Calculated properties

Calculations on Co₂HfO₆ in P-31m (double counting: fixed, bands: pbesol, kelvin: 600) with PBEsol+DMFT at 600 K with a fixed double counting yield a magnetic-ion contribution to the states at the poorer edge of the DMFT gap (0 if there is no gap or a wide band sets it) of 0.00 %.

Calculations on ordered Li₄Nb₄W₀.₅Mo₄.₅B₂₇ in P31m with r²SCAN yield a ρ of 5.80 g cm⁻³, a formation energy with respect to competing phases of 6 meV/atom, a crystal binding energy relative to isolated atoms of 6.28 eV per atom and a density of states at the Fermi energy of 0.08 per eV per atom.

Calculations on Y₂Co₂Pd in I4/mmm with GGA-PBEsol yield an average volume per atom of 18 Å³ per atom.

Calculations on Cu(SO2)4(AsF6)2 in P21/c with r2SCAN+rVV10 yield an average volume per atom of 15 Å³ per atom. In the lab, it shows a volume of 15.56 Å³/atom (diffraction).

With GGA-PBEsol, we obtain for CrRu in Pmma an average volume per atom of 12 Å³ per atom.

With r2SCAN+rVV10, we obtain for ScGaSb2 in Pmn21 an average volume per atom of 27 Å³ per atom.

Calculations on Cm6NiSbAs in P-6 with r²SCAN yield a formation enthalpy of -0.7 eV per atom.

Calculations on Ni2Pd4In in Cmmm with GGA-PBEsol yield a formation enthalpy of -0.2 eV per atom.